Simulation summary

Task: estimate the GGA-PBE result for Ga4Al4N7As (Pm, monoclinic) (at 1.5 GPa).
Answer: electronic DOS in a window of about ±0.4 eV centered on the Fermi energy 0.054 states/eV per atom

Task: estimate the WC result for Au3Cu3Sn5Sb (P3m1, trigonal).
Answer: electronic DOS in a window of about ±0.4 eV centered on the Fermi energy 0.366 states/eV per atom

Q: What does WC give for Cu6Sn5 (C2/c)?
A: The electronic DOS in a window of about ±0.4 eV centered on the Fermi energy is 0.326 states/eV per atom.

Q: What does GGA-PBE give for Cu4InAu3Sn4 (P4mm, tetragonal) ((001) biaxial strain, ε = +0.8%)?
A: The electronic DOS in a window of about ±0.4 eV centered on the Fermi energy is 0.333 states/eV per atom and the ⟨σ_∥⟩ (tension positive) is 0.849 GPa.

Task: estimate the rVV10 result for AuSb2GaTe5 (P-3m1, trigonal) (ordering with P-3m1 symmetry, 33% of pairs unlike).
Answer: electronic DOS in a window of about ±0.4 eV centered on the Fermi energy 0.439 states/eV per atom and energy difference ΔE with respect to the P3m1 ordered configuration -0.174 meV/atom

Experimentally, Mn2O3 (Pbca) has an ordered moment of 3.5 μB (for Mn, 2 K, neutron powder diffraction).
Task: estimate the PW91 result for Mn2O3 (Cmcm).
Answer: electronic DOS in a window of about ±0.4 eV centered on the Fermi energy 0.595 states/eV per atom, spin polarization ratio near the Fermi energy 0.83 % and highest spin moment of any atom 3.575 Bohr magnetons

Q: What does GGA-PBE give for TaNbO4 (P-42_1m, tetragonal)?
A: The electronic DOS in a window of about ±0.4 eV centered on the Fermi energy is 0.460 states/eV per atom.

Q: What does r²SCAN give for RuCo2NiSi8 (P2/m) (-3.6% biaxial strain in the (100) plane, other dimensions held)?
A: The electronic DOS in a window of about ±0.4 eV centered on the Fermi energy is 0.299 states/eV per atom.

Q: What does GGA-PBEsol give for TaMo2N3 (P-3m1)?
A: The electronic DOS in a window of about ±0.4 eV centered on the Fermi energy is 0.417 states/eV per atom and the energy difference ΔE with respect to the P-6m2 ordered configuration is 1.422 meV/atom.

Task: estimate the r²SCAN+D3(BJ) result for Mo3ReS8 (P-6m2, hexagonal) (at 1.5 GPa).
Answer: electronic DOS in a window of about ±0.4 eV centered on the Fermi energy 0.248 states/eV per atom

When Mn3AlC (perovskite type, Pm-3m) is measured, the ordered moment is 1.25 μB (for Mn).
Task: estimate the GGA-PBEsol result for Mn3AlC (Pm-3m, cubic) (ferromagnetic order).
Answer: electronic DOS in a window of about ±0.4 eV centered on the Fermi energy 0.850 states/eV per atom, spin polarization ratio near the Fermi energy -26.17 % and highest spin moment of any atom 1.277 Bohr magnetons

Q: What does r²SCAN give for Ga7SbAs8 (Pm, monoclinic) (in the Ga7AlAs8 lattice)?
A: The electronic DOS in a window of about ±0.4 eV centered on the Fermi energy is 0.164 states/eV per atom.

Q: What does SCAN give for Ta5MoN6 (P-6m2)?
A: The electronic DOS in a window of about ±0.4 eV centered on the Fermi energy is 0.166 states/eV per atom.

Q: What does GGA-PBE give for HfZr2NbO8 (P-4m2, tetragonal) ((001) biaxial strain, ε = +1.5%) (remark: doubtful: the average over energy may be far from the value at the Fermi level itself, and can even change the other way)?
A: The electronic DOS in a window of about ±0.4 eV centered on the Fermi energy is 0.251 states/eV per atom.

Task: estimate the rev-vdW-DF2 result for TiMo3S7Se (P3m1, trigonal).
Answer: electronic DOS in a window of about ±0.4 eV centered on the Fermi energy 0.141 states/eV per atom

In the lab, Sr3Fe2O5Br2 (I4/mmm) shows an ordered moment of 4.07 μB (for Fe, at 2 K, by neutron diffraction, on a powder).
Task: estimate the PBE+D3(BJ) result for Sr3Fe2O5Br2 (I4/mmm, tetragonal).
Answer: electronic DOS in a window of about ±0.4 eV centered on the Fermi energy 0.338 states/eV per atom, spin polarization ratio near the Fermi energy -25.42 % and highest spin moment of any atom 3.267 Bohr magnetons

Q: What does GGA-PBEsol give for Ti3NbNi2Al6 (P2/m, monoclinic)?
A: The electronic DOS in a window of about ±0.4 eV centered on the Fermi energy is 0.599 states/eV per atom.

Task: estimate the GGA-PBEsol result for WHf3O8 (C2/m, monoclinic) (in the WTi3O8 lattice).
Answer: electronic DOS in a window of about ±0.4 eV centered on the Fermi energy 0.407 states/eV per atom

Q: What does GGA-PBE give for TaSiC2 (P3m1)?
A: The electronic DOS in a window of about ±0.4 eV centered on the Fermi energy is 0.217 states/eV per atom.

Task: estimate the vdW-DF-cx result for NbMo3Te8 (P-6m2, hexagonal) (remark: doubtful).
Answer: electronic DOS in a window of about ±0.4 eV centered on the Fermi energy 0.280 states/eV per atom

Q: What does DFT-LDA give for MnFePtNi (Pmmm, orthorhombic) (sheared by +4.5% between the [100] and [010] axes)?
A: The electronic DOS in a window of about ±0.4 eV centered on the Fermi energy is 1.132 states/eV per atom, the highest spin moment of any atom is 2.674 Bohr magnetons, the E_strain is 12.69 meV/atom and the stress in shear is 7.723 GPa.

Task: estimate the r²SCAN+rVV10 result for HfZrTi2Re8 (P3m1, trigonal).
Answer: electronic DOS in a window of about ±0.4 eV centered on the Fermi energy 0.913 states/eV per atom

Q: What does r²SCAN give for Ta6AlSiC4 (P-6m2)?
A: The electronic DOS in a window of about ±0.4 eV centered on the Fermi energy is 0.311 states/eV per atom.

In experiments on unstrained CrN (orthorhombic antiferromagnetic, Pnma), the ordered moment is 2.36 μB (for Cr, neutron diffraction).
Task: estimate the revPBE result for CrN (I4/mmm, tetragonal) ([110] axis strained uniaxially by -1.6%).
Answer: electronic DOS in a window of about ±0.4 eV centered on the Fermi energy 0.479 states/eV per atom and highest spin moment of any atom 2.409 Bohr magnetons